Simulation summary

InGaTe2 [I4/mcm] / DFT-PBEsol / cell volume per atom: 28.5 Å³ per atom
In5GaAs6 [Pm], -1.5% equibiaxial strain in (010) / DFT-PBE / cell volume per atom: 28.0 Å³ per atom
Zr3Mo3CN5 [P3m1] / MACE-MPA-0 (machine-learned potential) / cell volume per atom: 11.4 Å³ per atom
SiGa [F-43m] / PET-OMAD-S (machine-learned potential) / cell volume per atom: 21.7 Å³ per atom
PbSn3S8 [Cmmm] / SevenNet-0 (machine-learned potential) / cell volume per atom: 25.5 Å³ per atom
Zn2SnSiO6 [R3] / PET-MAD-S 1.6 (machine-learned potential) / cell volume per atom: 10.1 Å³ per atom
In4SbP3 [P-43m], +2.4% biaxial strain in the (001) plane / PET-OMat-S (machine-learned potential) / cell volume per atom: 29.5 Å³ per atom
ordered Zn0.5Cd0.5CO3 [R-3] / MACE-MPA-0 (machine-learned potential) / cell volume per atom: 10.9 Å³ per atom
GeSi2P4 [P21/m], -2.4% equibiaxial strain in (100) / DFT-PBEsol / cell volume per atom: 21.6 Å³ per atom
Hf3Zr3CN5 [P2/m] / r²SCAN+rVV10 / cell volume per atom: 11.9 Å³ per atom
HfZrTiGeO8 [I-4] / DFT-PBE / cell volume per atom: 10.8 Å³ per atom
Cd2SnSe2Te [Imm2] / PET-OMat-S (machine-learned potential) / cell volume per atom: 26.7 Å³ per atom
Ge2Sb2Te5 [Cm] / DFT (LDA) / cell volume per atom: 29.3 Å³ per atom
CuPt-ordered In0.5Ga0.5As, -1.2% equibiaxial strain in (0001) / PET-OMat-S (machine-learned potential) / cell volume per atom: 26.3 Å³ per atom
TaCo4Al [P-3m1], NSP calculation / DFT-PBEsol / cell volume per atom: 11.8 Å³ per atom
NbWMo2Se8 [P-6m2], uniaxially strained by -0.75% along [1-100] / r²SCAN+rVV10 / cell volume per atom: 21.0 Å³ per atom
AgCuPdSn [Pm], -2.4% equibiaxial strain in (100) / SevenNet-0 (machine-learned potential) / cell volume per atom: 16.6 Å³ per atom
Si2GeO6 [C2] / rigid-ion Morse (force field) / cell volume per atom: 13.7 Å³ per atom
ordered W0.875Mo0.125 [C2/m] / DFT-PBEsol / cell volume per atom: 15.6 Å³ per atom
BiTaO4 [I41/a] / SevenNet-0 (machine-learned potential) / cell volume per atom: 13.7 Å³ per atom; vs measured: BiTaO4 (Pnna): volume = 13.72 Å³/atom (diffraction)
Sn3SSe5 [R3], +0.75% equibiaxial strain in (0001) / PBE+D3(BJ) / cell volume per atom: 25.2 Å³ per atom
FeNi [R-3m] / MACE-MPA-0 (machine-learned potential) / cell volume per atom: 11.4 Å³ per atom; vs measured: FeNi (P4/mmm): volume = 11.49 Å³/atom (diffraction)
CdZn3Te4 [P3m1], +2.4% biaxial strain in the (0001) plane / bond-order (force field) / cell volume per atom: 29.8 Å³ per atom
P-Cu2WS4, +1.5% equibiaxial strain in (001) / rev-vdW-DF2 / cell volume per atom: 22.3 Å³ per atom